First-principles data

According to r2SCAN, B3 zinc monoxide (uniaxial strain ∥ [001]: +1.5%) has a volume of 11.9 A^3/atom. Experiment gives unstrained ZnO (P63mc) a volume of 11.90 Å³/atom (298 K, diffraction).